InGa4AlSb6 [P3m1], -4.5% uniaxial strain along [11-20] by DFT (PBEsol) => cell volume per atom 29.0 Å3/atom
NiSn [P63/mmc] by DFT (PBEsol) => cell volume per atom 16.8 Å3/atom [lab value: volume 18.18 Å³/atom (diffraction)]
rhombohedral GeSSc<sub>2</sub>Te<sub>3</sub> [No. 160], (0001) biaxial strain, ε = +1% by r2SCAN meta-GGA => D(E) averaged from about 0.2 eV below to about 0.2 eV above E<sub>F</sub> 0.251 states/eV per atom
rhombohedral Cd<sub>2</sub>Mg<sub>2</sub>S<sub>3</sub>Se [No. 160] by r2SCAN meta-GGA => electron effective mass m* 0.20 m_e
tetragonal GaNbO<sub>4</sub> (gallium niobate) [No. 82] by BLYP => cell volume per atom 25.1 Å3/atom [lab value: GaNbO4 (C2): volume 12.59 Å³/atom (diffraction)]
orthorhombic CGe<sub>4</sub>SiSn<sub>2</sub> [No. 42], uniaxial strain ε = +0.8% along [001] by r2SCAN meta-GGA => cell volume per atom 22.0 Å3/atom
tetragonal AgAuSr<sub>2</sub> [No. 123] by PET-OMAD-S (machine-learned potential) => bulk modulus 37 GPa
triclinic Al<sub>3</sub>As<sub>8</sub>Ca<sub>6</sub>Ga [No. 1] by DFT (PBEsol) (remark: doubtful) => ⟨ε<sub>∞</sub>⟩ 10.58, directionally averaged long-wavelength refractive index 3.253
AlIn3N2PAs [P1], -1% uniaxial strain along [001] by HSE06 hybrid DFT (remark: without LO-TO splitting) => highest phonon wavenumber at q = 0 (without LO–TO splitting) 658 cm^-1
triclinic Hg<sub>2</sub>MnS<sub>2</sub>Se<sub>2</sub>Zn [No. 1], (001) plane strained biaxially by +3%, remaining dimensions unchanged by MACE-MPA-0 (machine-learned potential) => frequency of the highest optical mode at Γ in the computed cell 241.7 cm^-1, E<sub>strain</sub> 14.32 meV/atom, average in-plane stress (tensile positive) 2.806 GPa
tetragonal PbSe<sub>2</sub>Sn [No. 123] by r2SCAN meta-GGA (remark: without LO-TO splitting) => highest phonon wavenumber at q = 0 (without LO–TO splitting) 90 cm^-1
InSbS3 [Pnma] by PBEsol+D3 => calculated band gap 1.36 eV
rhombohedral InO<sub>2</sub>V [No. 166] by vdW-DF-C09 => cell volume per atom 13.1 Å3/atom
NaSr2LaSe4 [P2/m] by DFT-LDA => directional harmonic mean hole mass ⟨1/m<sub>h</sub>*⟩⁻¹ 0.636 m_e
W4SeS3Te4 [Cm] by HSE06+D3(BJ) => cell volume per atom 20.8 Å3/atom
TiRhCuSi2 [I-4m2], on the lattice of ZrRhCuSi2 by DFT-LDA => D(E) averaged from about 0.2 eV below to about 0.2 eV above E<sub>F</sub> 0.606 states/eV per atom
trigonal Ca<sub>2</sub>O<sub>6</sub>Os [No. 147] by r2SCAN meta-GGA => ΔE<sub>f</sub> -2.04 eV atom⁻¹
rhombohedral AsO<sub>3</sub>Y [No. 160] by DD-PBE0 => calculated band gap 6.63 eV
rhombohedral O<sub>8</sub>Pd<sub>3</sub> [No. 148], in the Ni<sub>3</sub>O<sub>8</sub> lattice by r2SCAN meta-GGA => lowest zone-centre optic mode frequency (negative when imaginary) 62.49 cm^-1
tetragonal B<sub>2</sub>Co<sub>2</sub>Ta [No. 139], (110) plane strained biaxially by -2.25%, remaining dimensions unchanged by SevenNet-l3i5 (machine-learned potential) (remark: without LO-TO splitting) => highest phonon wavenumber at q = 0 (without LO–TO splitting) 858 cm^-1
orthorhombic Ge<sub>2</sub>O<sub>8</sub>TiZr [No. 35] by HSE06 hybrid DFT => cell volume per atom 10.4 Å3/atom
GdTmIn [P63/mmc] by DFT-LDA => D(E) averaged from about 0.4 eV below to about 0.4 eV above E<sub>F</sub> 4.080 states/eV per atom, electron spin polarization in an energy window around E<sub>F</sub> -84.77 %, highest spin moment of any atom 6.905 μ_B
orthorhombic MgO<sub>3</sub>Pt [No. 63] by r²SCAN+D3(BJ) => ΔE<sub>f</sub> -1.55 eV atom⁻¹
LaIr3Cu2 [P6/mmm] by MACE-MPA-0 (machine-learned potential) => lowest zone-centre optic mode frequency (negative when imaginary) 54.30 cm^-1
tetragonal Hf<sub>3</sub>Zn [No. 123] by r2SCAN meta-GGA => lowest zone-centre optic mode frequency (negative when imaginary) 86.08 cm^-1, phonon resistivity ρ<sub>ph</sub> perpendicular to c at T = 300 K 34.09 micro-ohm cm, phonon-limited electrical resistivity ρ<sub>c</sub> at 300 K 86.90 micro-ohm cm, electron-phonon coupling constant λ 0.583, electron mean free path λ (300 K) 3.095 nm
orthorhombic BaISe [No. 71] by PET-MAD-S 1.6 (machine-learned potential) => G<sub>VRH</sub> 8.46 GPa, Hill-averaged Young's modulus 21.92 GPa, polycrystalline Poisson's ratio ν (Hill average) 0.296, polycrystalline longitudinal sound velocity 2.528 km/s, speed of sound (shear waves, polycrystal) 1.360 km/s, θ<sub>D</sub> from elastic constants 130.5 K
ThCr2Si2-type As<sub>2</sub>LaNi<sub>2</sub>, (001) biaxial strain, ε = +0.75% by WC => D(E) averaged from about 0.2 eV below to about 0.2 eV above E<sub>F</sub> 0.481 states/eV per atom
monoclinic GaIn<sub>2</sub>N<sub>4</sub>Sc [No. 12] by DD-r²SCANH => calculated minimum direct energy gap 2.352 eV
monoclinic GeO<sub>7</sub>Sc<sub>2</sub>Si [No. 8] by rigid-ion Morse (force field) => bulk modulus 161 GPa
tetragonal Cu<sub>4</sub>LaRh<sub>2</sub> [No. 139] by DFT (PBEsol) => calculated band gap 0.00 eV
rhombohedral KSr<sub>4</sub> [No. 166] by r²SCAN+SOC => D(E) averaged from about 0.2 eV below to about 0.2 eV above E<sub>F</sub> 1.210 states/eV per atom
TaPt2SSe5 [P3m1], at 2 GPa by HSE06+D3(BJ) => D(E) averaged from about 0.2 eV below to about 0.2 eV above E<sub>F</sub> 0.234 states/eV per atom